Relaxed structures from a DFT study of P on O's site in ZnInGaO4 (R3m)

They can include metastable forms and reference structures, such as a clean host or a free molecule. Learned potentials proposed many of the starting structures, and made any amorphous part.

A periodic cell (Ga25In25O99PZn25, charge +6, atomic moments summing to 0.6 μB), relaxed in r2SCAN:
175
Lattice="-8.2766 -4.7785 8.5883 0 9.557 8.5883 -8.2766 4.7785 -8.5883" pbc="T T T"
Ga -8.284 6.648 -6.268
O -8.287 4.827 -5.898
Ga -9.922 3.824 -5.801
Ga -6.649 3.832 -5.813
O -6.653 3.793 -3.957
O -9.916 3.79 -3.949
In -8.289 10.427 -3.274
In -13.231 1.929 -3.084
In -3.335 1.928 -3.077
In -9.942 1.867 -2.89
In -6.623 1.87 -2.896
In -11.617 4.77 -2.921
In -4.951 4.771 -2.929
In -10.023 7.653 -2.915
In -6.547 7.65 -2.916
In -8.281 4.679 -2.777
O -8.286 8.595 -2.034
O -11.633 2.84 -1.922
O -8.281 2.783 -1.853
O -4.936 2.843 -1.924
O -9.917 5.755 -1.936
O -6.647 5.755 -1.938
Zn -8.298 12.156 -0.973
Zn -14.718 3.005 -0.151
Zn -13.171 0.082 -0.055
Zn -1.86 2.993 -0.141
Zn -3.393 0.067 -0.05
Zn -8.28 8.535 -0.016
Zn -8.282 2.825 0.124
Zn -11.586 2.866 0.054
Zn -4.982 2.863 0.051
Zn -9.946 5.732 0.078
Zn -6.615 5.728 0.077
Zn -10.186 11.072 0.094
Zn -6.379 11.1 0.093
O -8.284 10.58 0.429
O -8.281 4.775 0.544
O -9.959 7.683 0.541
O -6.605 7.678 0.54
O -13.31 1.928 0.594
O -9.97 1.877 0.57
O -6.597 1.873 0.57
O -3.267 1.916 0.593
O -11.62 4.779 0.559
O -4.943 4.776 0.558
O -9.959 11.557 2.287
O -6.607 11.562 2.28
O -3.212 -0.054 2.395
O -13.351 -0.046 2.41
O -8.281 8.682 2.419
Ga -11.612 -0.964 2.533
Ga -4.954 -0.968 2.531
Ga -8.282 -0.95 2.513
O -9.963 -0.019 2.497
O -6.602 -0.021 2.499
Ga -9.951 1.898 2.53
Ga -6.612 1.898 2.529
O -11.635 2.842 2.509
O -4.928 2.84 2.505
O -8.281 2.852 2.468
Ga -11.591 4.763 2.534
Ga -8.28 4.775 2.526
Ga -4.97 4.762 2.532
O -13.268 5.691 2.52
O -9.94 5.746 2.468
O -6.621 5.744 2.468
O -3.298 5.695 2.515
Ga -13.259 7.601 2.532
Ga -3.308 7.605 2.527
Ga -9.935 7.659 2.532
Ga -6.629 7.657 2.531
O -11.616 8.574 2.535
O -4.952 8.578 2.53
Ga -13.282 1.885 2.57
Ga -3.283 1.88 2.568
O -15.017 2.798 2.599
O -1.552 2.797 2.587
Ga -14.912 4.754 2.56
Ga -1.656 4.756 2.552
Ga -11.661 10.484 2.585
Ga -4.904 10.488 2.581
Ga -8.281 10.568 2.56
O -11.648 -0.918 4.476
O -8.285 -0.877 4.451
O -4.914 -0.918 4.472
O -13.279 1.875 4.506
O -9.94 1.924 4.462
O -6.627 1.923 4.46
O -3.287 1.867 4.504
O -14.827 4.731 4.523
O -1.746 4.727 4.515
O -11.563 4.758 4.473
O -8.282 4.769 4.454
O -5.005 4.754 4.471
O -13.196 7.571 4.496
O -3.377 7.57 4.491
O -9.906 7.655 4.462
O -6.661 7.651 4.462
O -11.534 10.521 4.488
O -5.029 10.521 4.487
O -8.282 10.585 4.463
In -8.285 -2.761 5.434
In -14.786 8.604 5.404
In -1.786 8.602 5.395
In -9.946 0.036 5.51
In -6.621 0.036 5.504
In -11.561 2.859 5.548
In -8.283 2.871 5.536
In -5.008 2.857 5.548
In -9.911 5.726 5.533
In -6.654 5.723 5.534
In -13.171 5.704 5.559
In -3.4 5.701 5.557
In -11.55 8.582 5.556
In -8.283 8.595 5.555
In -5.018 8.581 5.556
O -9.93 -1.899 6.561
O -6.638 -1.896 6.555
O -11.57 0.962 6.644
O -8.283 0.956 6.598
O -5.001 0.96 6.647
O -9.923 3.823 6.609
O -6.644 3.819 6.612
O -11.568 6.684 6.615
O -8.283 6.681 6.607
O -4.997 6.68 6.617
O -9.928 9.512 6.648
O -6.638 9.514 6.645
O -3.316 9.545 6.588
O -13.249 9.552 6.585
O -13.198 3.837 6.653
O -3.37 3.834 6.655
O -1.631 6.74 6.716
O -14.952 6.755 6.721
P -8.269 -4.611 8.436
Zn -8.285 0.974 8.53
Zn -11.562 0.946 8.609
Zn -5.008 0.939 8.613
Zn -13.156 3.72 8.613
Zn -3.415 3.711 8.614
Zn -9.902 3.813 8.552
Zn -6.667 3.81 8.556
Zn -11.477 6.692 8.562
Zn -8.287 6.673 8.555
Zn -5.097 6.684 8.565
Zn -9.936 9.525 8.624
Zn -6.631 9.523 8.621
O -8.279 -3.134 8.934
O -1.248 8.945 8.886
O -15.287 8.958 8.903
O -9.87 -0.036 9.203
O -6.701 -0.032 9.209
O -11.508 2.834 9.181
O -8.287 2.831 9.211
O -5.063 2.829 9.184
O -13.034 5.631 9.211
O -3.537 5.626 9.213
O -9.899 5.693 9.187
O -6.676 5.69 9.189
O -11.647 8.577 9.151
O -8.283 8.561 9.157
O -4.925 8.57 9.151
Ga -8.283 2.873 11.134
Ga -9.915 5.728 11.123
Ga -6.654 5.725 11.125
O -11.554 6.688 11.188
O -8.284 6.694 11.195
O -5.012 6.682 11.19
O -8.284 0.96 11.326
O -9.932 3.807 11.257
O -6.633 3.805 11.255
O -9.906 5.737 13.121
O -6.663 5.737 13.119
O -8.286 2.914 13.219
O -8.266 4.889 15.463

A periodic cell (Ga9In9O35PZn9, charge +7), relaxed in HSE06 with forces of up to 0.13 eV/Å left:
63
Lattice="-4.966 -8.6013 0 4.966 -8.6013 0 -1.6553 -4.7785 8.5883" pbc="T T T"
Zn 1.576 -8.452 0.033
Zn -0.002 -5.65 0.032
Zn -0.005 -11.371 0.088
Zn -1.643 -8.454 0.089
Zn -3.203 -5.694 0.071
Zn -3.089 -11.587 0.294
O -0.009 -15.561 0.408
Zn 3.085 -11.548 0.379
O -3.691 -9.197 0.421
O 3.7 -9.225 0.373
O -0.018 -3.656 0.543
O -0.027 -9.472 0.621
O 1.638 -6.587 0.645
O -1.51 -12.483 0.727
O 1.509 -12.496 0.745
O -1.638 -6.586 0.72
Ga -0.012 -15.275 2.354
O -3.296 -11.301 2.433
O 1.751 -8.565 2.433
O 3.284 -11.294 2.452
Ga 0.032 -9.485 2.57
O -1.723 -8.554 2.605
Ga -1.656 -6.612 2.643
Ga 1.691 -6.634 2.595
Ga 0.002 -3.696 2.643
O -0.004 -17.069 2.738
O -1.538 -14.355 2.672
Ga -1.592 -12.39 2.689
Ga 1.589 -12.382 2.696
O 0.006 -11.382 2.699
O 0.018 -5.612 2.662
O 1.525 -14.37 2.78
Ga -3.352 -9.454 2.822
Ga 3.328 -9.434 2.845
O 0.099 -9.422 4.513
O -3.237 -15.263 4.556
O -1.712 -12.379 4.586
O 1.752 -12.362 4.602
O -5.002 -12.28 4.57
O -1.666 -6.582 4.649
O -1.597 -18.031 4.689
O -3.39 -9.453 4.697
In -1.594 -8.616 5.412
In 0.1 -5.641 5.418
In 1.675 -14.19 5.614
In -0.005 -11.371 5.561
In 3.322 -11.329 5.636
In -3.307 -11.402 5.713
In 1.678 -8.506 5.67
In -1.777 -14.19 5.773
In 0.014 -17.235 5.903
O 0.008 -13.369 6.59
O -1.626 -10.4 6.646
O 1.646 -10.437 6.643
O -1.571 -16.104 6.672
O -3.422 -13.301 6.724
O -4.98 -10.524 6.77
O -0.025 -7.483 6.779
O -3.364 -7.425 6.766
O -1.651 -4.68 6.963
Zn -1.67 -7.015 7.628
P -1.651 -21.838 8.536
Zn 1.51 -10.423 8.541

A periodic cell (Ga9In9O35PZn9, charge +6, net moment 1 μB), relaxed in HSE06 with forces of up to 0.14 eV/Å left:
63
Lattice="-4.966 -8.6013 0 4.966 -8.6013 0 -1.6553 -4.7785 8.5883" pbc="T T T"
P 0.017 -16.999 0.001
Zn -3.216 -5.689 0.014
Zn 0.007 -5.655 0.035
Zn 0.007 -11.384 0.062
Zn 1.585 -8.452 0.054
Zn -1.618 -8.449 0.089
Zn 3.075 -11.681 0.272
Zn -3.071 -11.648 0.256
O 0.012 -15.505 0.464
O 3.721 -9.156 0.465
O -3.68 -9.137 0.497
O -0.025 -9.496 0.62
O 0.003 -3.667 0.558
O -1.486 -12.497 0.735
O -1.646 -6.564 0.7
O 1.644 -6.573 0.661
O 1.486 -12.525 0.766
O -3.278 -11.303 2.402
O 3.277 -11.307 2.398
O 1.729 -8.562 2.419
Ga -0.004 -15.258 2.452
O -1.708 -8.542 2.545
Ga 0.021 -9.484 2.585
Ga -1.644 -6.611 2.64
Ga 1.685 -6.629 2.606
Ga 0.001 -3.694 2.61
O -1.549 -14.344 2.683
Ga -1.59 -12.38 2.691
Ga 1.607 -12.362 2.7
O 0.011 -11.374 2.735
O 0.013 -5.614 2.666
O 0 -17.061 2.801
O 1.554 -14.359 2.801
Ga -3.331 -9.447 2.778
Ga 3.322 -9.445 2.775
O -5.006 -12.277 4.55
O 0.064 -9.409 4.535
O -1.653 -18.073 4.63
O -3.259 -15.264 4.557
O -1.716 -12.377 4.587
O 1.753 -12.379 4.609
O -3.342 -9.476 4.656
O -1.656 -6.601 4.654
In 0.083 -5.633 5.423
In 1.504 -14.316 5.45
In -1.612 -8.606 5.506
In 0 -11.387 5.572
In 3.307 -11.348 5.641
In -0.006 -17.173 5.727
In -3.314 -11.397 5.702
In 1.669 -8.515 5.663
In -1.74 -14.211 5.759
O 0.006 -13.335 6.642
O -1.608 -16.142 6.67
O -3.41 -13.305 6.714
O -4.988 -10.457 6.712
O -1.626 -10.424 6.662
O 1.641 -10.436 6.659
O -3.293 -7.501 6.836
O -0.028 -7.469 6.826
O -1.635 -4.66 7.032
Zn -1.661 -6.888 7.679
Zn 1.536 -10.443 8.559

A periodic cell (Ga9In9O35PZn9, charge +5), relaxed in HSE06 with forces of up to 0.13 eV/Å left:
63
Lattice="-4.966 -8.6013 0 4.966 -8.6013 0 -1.6553 -4.7785 8.5883" pbc="T T T"
Zn -1.628 -8.466 0.009
Zn 0.017 -5.689 0
P 0.09 -16.956 0.124
Zn -1.717 -14.264 0.088
Zn -0.008 -11.364 0.09
Zn 1.592 -8.47 0.058
Zn -3.239 -5.68 0.13
Zn 3.222 -11.66 0.227
Zn -3.236 -11.609 0.18
O 3.807 -9.204 0.449
O 0.02 -15.486 0.577
O -0.057 -9.463 0.636
O -3.587 -9.088 0.618
O -1.588 -12.396 0.679
O 1.555 -12.417 0.699
O -1.603 -6.613 0.681
O 1.634 -6.596 0.658
O 0.006 -3.799 0.651
O -3.303 -11.292 2.438
O 3.3 -11.303 2.427
O 1.749 -8.601 2.401
O -1.577 -14.3 2.547
O 1.629 -14.301 2.586
Ga -1.626 -12.342 2.646
Ga 0.021 -9.485 2.594
Ga 1.709 -6.661 2.576
Ga -1.636 -6.624 2.612
Ga 0.005 -3.709 2.613
Ga 1.637 -12.326 2.652
O 0.008 -11.376 2.678
O -1.692 -8.538 2.686
O -0.032 -17.077 2.783
Ga -0.01 -15.219 2.842
Ga 3.328 -9.468 2.836
Ga -3.35 -9.436 2.76
O 0.029 -5.665 2.787
O -3.184 -15.333 4.525
O -1.705 -12.383 4.56
O 1.732 -12.396 4.593
O -5.019 -12.267 4.552
O 0.095 -9.437 4.556
O -1.658 -18.11 4.69
O -3.384 -9.492 4.659
O -1.72 -6.568 4.686
In 1.24 -14.411 5.191
In 0.132 -5.657 5.253
In -1.629 -8.631 5.46
In 0.013 -11.412 5.612
In -1.707 -14.233 5.733
In -3.322 -11.414 5.698
In 3.289 -11.401 5.708
In 1.667 -8.544 5.726
In -0.017 -17.209 5.798
O -3.407 -13.354 6.645
O -1.633 -10.44 6.638
O -1.626 -16.152 6.699
O 0 -13.329 6.681
O 1.639 -10.457 6.731
O -4.981 -10.492 6.778
O -3.297 -7.559 6.813
O -0.107 -7.446 6.777
O -1.486 -4.571 7.142
Zn -1.767 -6.538 7.241

A periodic cell (Ga9In9O35PZn9, charge +7), relaxed in DD-RSH-CAM with forces of up to 0.12 eV/Å left:
63
Lattice="-4.966 -8.6013 0 4.966 -8.6013 0 -1.6553 -4.7785 8.5883" pbc="T T T"
Zn 0.014 -11.371 0.106
Zn -1.63 -8.454 0.069
Zn 1.622 -8.437 0.058
Zn -3.168 -5.578 0.104
Zn 0.011 -5.761 0.232
Zn -3.209 -11.308 0.288
O 0.022 -15.646 0.4
Zn 3.212 -11.233 0.407
O 3.699 -9.231 0.362
O -3.681 -9.234 0.503
O -0.02 -9.439 0.638
O -0.025 -3.709 0.63
O -1.617 -12.341 0.699
O 1.652 -12.335 0.72
O -1.663 -6.624 0.718
O 1.686 -6.595 0.693
Ga -0.034 -15.249 2.282
O 1.778 -8.551 2.442
O -3.333 -11.292 2.47
O 3.322 -11.248 2.531
Ga 0.11 -9.519 2.525
O -1.539 -14.299 2.641
O 1.517 -14.317 2.59
Ga 1.705 -6.616 2.646
Ga -1.688 -6.542 2.609
O 0.011 -5.621 2.61
Ga 1.63 -12.358 2.69
Ga -1.616 -12.343 2.663
O 0.022 -11.4 2.657
Ga -3.451 -9.449 2.748
O -1.754 -8.547 2.668
Ga -0.005 -3.712 2.698
O -0.05 -17.017 2.777
Ga 3.322 -9.406 2.952
O 0.16 -9.464 4.459
O -3.266 -15.233 4.579
O 1.758 -12.408 4.626
O -5.01 -12.324 4.617
O -1.699 -12.318 4.597
O -3.44 -9.481 4.641
O -1.697 -6.508 4.577
O -1.617 -18.016 4.773
In -1.609 -8.568 4.864
In 0.012 -11.371 5.571
In 0.059 -5.671 5.551
In -3.321 -11.377 5.714
In 3.319 -11.333 5.668
In 1.651 -8.481 5.74
In -1.772 -14.161 5.759
In 1.753 -14.187 5.802
In 0.013 -17.216 5.943
O 0.004 -13.348 6.615
O -1.585 -16.064 6.676
O -3.394 -13.277 6.724
O 1.625 -10.439 6.661
O -1.642 -10.291 6.679
O -0.05 -7.527 6.746
O -4.973 -10.503 6.791
O -3.364 -7.463 6.754
O -1.579 -4.689 6.983
Zn -1.72 -8.424 7.313
P -1.631 -21.911 8.532
Zn 1.444 -10.3 8.556

A periodic cell (Ga9In9O35PZn9, charge +6, net moment 1 μB), relaxed in DD-RSH-CAM with forces of up to 0.15 eV/Å left:
63
Lattice="-4.966 -8.6013 0 4.966 -8.6013 0 -1.6553 -4.7785 8.5883" pbc="T T T"
Zn -3.221 -5.692 0.037
Zn 0.005 -5.651 0.04
Zn -0.001 -11.381 0.086
Zn -1.63 -8.45 0.081
Zn 1.584 -8.449 0.053
Zn -3.1 -11.622 0.273
Zn 3.102 -11.642 0.295
O 3.731 -9.166 0.439
O 0.008 -15.525 0.471
O -3.693 -9.147 0.469
O -0.027 -9.479 0.638
O 0.001 -3.65 0.56
O -1.512 -12.478 0.743
O -1.643 -6.575 0.707
O 1.643 -6.577 0.667
O 1.507 -12.503 0.76
O -3.29 -11.299 2.432
O 3.286 -11.304 2.423
O 1.74 -8.566 2.438
Ga -0.003 -15.273 2.453
Ga 0.023 -9.484 2.588
O -1.716 -8.546 2.569
Ga -1.647 -6.614 2.636
Ga 1.692 -6.633 2.602
Ga 0.003 -3.693 2.625
O -1.546 -14.347 2.653
Ga -1.59 -12.381 2.693
Ga 1.607 -12.364 2.694
O 0.013 -11.378 2.704
O 0.015 -5.612 2.652
O 0 -17.077 2.772
O 1.557 -14.358 2.752
Ga -3.336 -9.45 2.811
Ga 3.328 -9.445 2.809
O 0.068 -9.421 4.533
O -3.253 -15.269 4.551
O -1.709 -12.378 4.582
O 1.751 -12.381 4.602
O -5.007 -12.284 4.562
O -1.659 -6.594 4.65
O -1.638 -18.07 4.653
O -3.353 -9.471 4.678
In 1.503 -14.311 5.444
In 0.092 -5.642 5.408
In -1.606 -8.611 5.489
In 0.004 -11.389 5.577
In 3.307 -11.349 5.639
In -3.31 -11.4 5.701
In 1.671 -8.521 5.657
In -0.005 -17.188 5.783
In -1.743 -14.214 5.755
O 0.001 -13.335 6.632
O -1.618 -16.14 6.678
O -3.407 -13.308 6.695
O -4.987 -10.477 6.721
O -1.624 -10.426 6.652
O 1.643 -10.438 6.652
O -3.29 -7.497 6.814
O -0.041 -7.477 6.794
O -1.636 -4.656 7.028
Zn -1.662 -6.864 7.637
P -1.64 -21.781 8.579
Zn 1.541 -10.436 8.566

A periodic cell (Ga9In9O35PZn9, charge +5), relaxed in DD-RSH-CAM with forces of up to 0.24 eV/Å left:
63
Lattice="-4.966 -8.6013 0 4.966 -8.6013 0 -1.6553 -4.7785 8.5883" pbc="T T T"
Zn -1.633 -8.462 0.011
Zn 0.014 -5.686 0.005
P 0.093 -16.961 0.105
Zn -1.719 -14.267 0.085
Zn -0.011 -11.37 0.101
Zn 1.587 -8.466 0.056
Zn -3.24 -5.684 0.129
Zn -3.243 -11.607 0.19
Zn 3.231 -11.644 0.237
O 3.823 -9.2 0.434
O 0.021 -15.505 0.571
O -0.056 -9.459 0.649
O -3.601 -9.078 0.611
O -1.596 -12.4 0.695
O 1.565 -12.419 0.709
O -1.607 -6.611 0.692
O 1.633 -6.598 0.668
O 0.005 -3.799 0.668
O -3.307 -11.289 2.45
O 3.301 -11.3 2.436
O 1.751 -8.601 2.421
O -1.576 -14.307 2.548
O 1.625 -14.308 2.594
Ga 0.02 -9.487 2.598
Ga 1.709 -6.663 2.58
Ga -1.636 -6.626 2.616
Ga 0.004 -3.71 2.619
Ga -1.624 -12.344 2.652
Ga 1.637 -12.327 2.651
O 0.01 -11.378 2.663
O -1.697 -8.537 2.683
O -0.033 -17.083 2.77
Ga -0.01 -15.231 2.808
Ga -3.352 -9.436 2.773
O 0.028 -5.668 2.783
Ga 3.329 -9.47 2.853
O -3.188 -15.333 4.527
O -1.705 -12.38 4.557
O 1.731 -12.394 4.591
O -5.02 -12.268 4.555
O 0.09 -9.438 4.557
O -1.651 -18.104 4.696
O -3.382 -9.486 4.663
O -1.714 -6.566 4.695
In 1.245 -14.406 5.181
In 0.138 -5.654 5.242
In -1.629 -8.634 5.468
In 0.014 -11.41 5.608
In -1.711 -14.236 5.735
In -3.323 -11.409 5.689
In 3.291 -11.391 5.7
In 1.67 -8.547 5.716
In -0.013 -17.211 5.818
O -3.403 -13.345 6.632
O -1.632 -10.448 6.63
O -1.634 -16.154 6.698
O -0.007 -13.322 6.665
O 1.641 -10.457 6.718
O -4.981 -10.495 6.769
O -3.289 -7.563 6.813
O -0.114 -7.453 6.77
O -1.482 -4.564 7.138
Zn -1.761 -6.528 7.217

A periodic cell (Ga9In9O35PZn9, charge +7), relaxed in r2SCAN with forces of up to 0.17 eV/Å left:
63
Lattice="-4.966 -8.6013 0 4.966 -8.6013 0 -1.6553 -4.7785 8.5883" pbc="T T T"
Zn 1.58 -8.457 0.04
Zn -0.003 -5.652 0.033
Zn -0.004 -11.373 0.088
Zn -1.643 -8.461 0.098
Zn -3.199 -5.694 0.072
Zn -3.077 -11.576 0.286
O -0.012 -15.562 0.403
Zn 3.068 -11.533 0.361
O -3.688 -9.197 0.433
O 3.699 -9.227 0.379
O -0.03 -9.479 0.615
O 1.636 -6.586 0.65
O -0.023 -3.668 0.55
O -1.498 -12.491 0.724
O 1.5 -12.502 0.742
O -1.634 -6.587 0.722
Ga -0.011 -15.27 2.351
O -3.284 -11.304 2.41
O 3.278 -11.296 2.432
O 1.748 -8.567 2.403
Ga 0.033 -9.485 2.571
O -1.716 -8.553 2.595
Ga 1.691 -6.635 2.602
Ga 0.004 -3.694 2.628
O -0.004 -17.066 2.746
O -1.539 -14.35 2.683
Ga -1.598 -12.389 2.69
Ga 1.594 -12.381 2.693
O 0.004 -11.381 2.702
Ga -1.652 -6.61 2.651
O 0.02 -5.613 2.669
O 1.529 -14.368 2.791
Ga -3.35 -9.453 2.805
Ga 3.328 -9.435 2.831
O 0.11 -9.415 4.509
O -3.235 -15.27 4.556
O -1.716 -12.374 4.592
O 1.754 -12.357 4.6
O -4.995 -12.263 4.559
O -1.666 -6.586 4.646
O -1.608 -18.031 4.681
O -3.39 -9.462 4.687
In -1.594 -8.614 5.415
In 0.096 -5.629 5.42
In 1.66 -14.198 5.597
In -0.002 -11.367 5.558
In 3.323 -11.333 5.646
In -3.308 -11.398 5.731
In 1.676 -8.506 5.689
In -1.776 -14.189 5.774
In 0.007 -17.235 5.882
O 0.011 -13.361 6.612
O -1.574 -16.103 6.686
O -3.432 -13.301 6.74
O -1.621 -10.392 6.659
O 1.646 -10.443 6.654
O -4.986 -10.525 6.776
O -0.013 -7.471 6.785
O -3.368 -7.433 6.768
O -1.646 -4.681 6.952
Zn -1.674 -7.037 7.641
P -1.648 -21.841 8.53
Zn 1.507 -10.425 8.546
